formula	space group	theory	remark	result	experiment
monoclinic BiNb$_{2}$O$_{6}$	C2/m, No. 12	r2SCAN	-	maximum local magnetic moment 0.19 Bohr magnetons; magnetization 0.00 T; abs((N_↑ − N_↓)/(N_↑ + N_↓)) at E$_{F}$ 0.00 %; ferromagnetic stabilization energy relative to the lowest competing magnetic order -7 meV per magnetic atom	-
BiMgCrO5	P21/c	r²SCAN+rVV10	-	maximum local magnetic moment 0.77 Bohr magnetons; magnetization 0.11 T; ferromagnetic stabilization energy relative to the lowest competing magnetic order 4 meV per magnetic atom	-
tetragonal Pb$_{4}$Sn$_{11}$WTe$_{16}$	I4/mmm, No. 139	r²SCAN+rVV10	the magnetic order is undecided	maximum local magnetic moment 2.25 Bohr magnetons; magnetization 0.04 T; abs((N_↑ − N_↓)/(N_↑ + N_↓)) at E$_{F}$ 78 %; ferromagnetic stabilization energy relative to the lowest competing magnetic order 3 meV per magnetic atom	-
monoclinic Ag$_{12}$Zn$_{11}$In$_{12}$WSe$_{36}$	Cm, No. 8	r²SCAN+rVV10	-	maximum local magnetic moment 0.18 Bohr magnetons; magnetization 0.00 T; abs((N_↑ − N_↓)/(N_↑ + N_↓)) at E$_{F}$ 78 %; ferromagnetic stabilization energy relative to the lowest competing magnetic order 9 meV per magnetic atom	-
hexagonal GdCuGe	P6$_{3}$/mmc, No. 194	r2SCAN	the magnetic order is undecided	maximum local magnetic moment 7.06 Bohr magnetons; magnetization 1.40 T; abs((N_↑ − N_↓)/(N_↑ + N_↓)) at E$_{F}$ 73 %; ferromagnetic stabilization energy relative to the lowest competing magnetic order 0.0 meV per magnetic atom	-
LaGe	Pnma	r2SCAN	the magnetic order is undecided	maximum local magnetic moment 0.10 Bohr magnetons; magnetization 0.07 T; abs((N_↑ − N_↓)/(N_↑ + N_↓)) at E$_{F}$ 25 %; ferromagnetic stabilization energy relative to the lowest competing magnetic order 2 meV per magnetic atom	-
Ti16Fe15As	Fm-3m	r2SCAN	-	maximum local magnetic moment 2.05 Bohr magnetons; magnetization 0.22 T; abs((N_↑ − N_↓)/(N_↑ + N_↓)) at E$_{F}$ 11 %	-
cubic Fe$_{2}$CrGe	Fm-3m, No. 225	r2SCAN	-	maximum local magnetic moment 2.18 Bohr magnetons; magnetization 0.00 T; abs((N_↑ − N_↓)/(N_↑ + N_↓)) at E$_{F}$ 0.00 %; ferromagnetic stabilization energy relative to the lowest competing magnetic order -141 meV per magnetic atom	-
triclinic Sc$_{7}$TaMo$_{12}$O$_{48}$	P1, No. 1	r2SCAN	the magnetic order is undecided	maximum local magnetic moment 0.23 Bohr magnetons; magnetization 0.02 T	-
Sc5Te4	I4/m	r2SCAN	the magnetic order is undecided	maximum local magnetic moment 0.63 Bohr magnetons; magnetization 0.20 T; abs((N_↑ − N_↓)/(N_↑ + N_↓)) at E$_{F}$ 31 %; ferromagnetic stabilization energy relative to the lowest competing magnetic order 2 meV per magnetic atom	-
monoclinic CaPr$_{7}$Nb$_{8}$O$_{32}$	C2, No. 5	r2SCAN	4f moments left out; the magnetic order is undecided	maximum local magnetic moment 0.06 Bohr magnetons; magnetization 0.01 T	-
rhombohedral Hg$_{2}$NiTeO$_{6}$	R-3, No. 148	HSE06	-	maximum local magnetic moment 1.75 Bohr magnetons; magnetization 0.00 T; ferromagnetic stabilization energy relative to the lowest competing magnetic order -5 meV per magnetic atom	-
DyMn2O5	Pbam	r²SCAN+U	4f moments left out	maximum local magnetic moment 3.27 Bohr magnetons; magnetization 0.00 T; ferromagnetic stabilization energy relative to the lowest competing magnetic order -7 meV per magnetic atom	ordered moment = 7.47 μB (orthorhombic Pbam (weakly distorted to Pm), LT commensurate magnetic phase, for Dy, 2 K, single crystal neutron diffraction)
ludwigite-type Ni$_{5}$HfO$_{4}$(BO$_{3}$)$_{2}$	-	r²SCAN+U	-	maximum local magnetic moment 1.70 Bohr magnetons; magnetization 0.00 T; ferromagnetic stabilization energy relative to the lowest competing magnetic order -29 meV per magnetic atom	-
hexagonal Zn$_{2}$Mn$_{3}$O$_{8}$	P6$_{3}$mc, No. 186	r2SCAN	-	maximum local magnetic moment 2.49 Bohr magnetons; magnetization 0.80 T; ferromagnetic stabilization energy relative to the lowest competing magnetic order 0.6 meV per magnetic atom	-
monoclinic Ti$_{47}$WIn$_{16}$	Cm, No. 8	r2SCAN	-	maximum local magnetic moment 1.24 Bohr magnetons; magnetization 0.02 T; abs((N_↑ − N_↓)/(N_↑ + N_↓)) at E$_{F}$ 3 %	-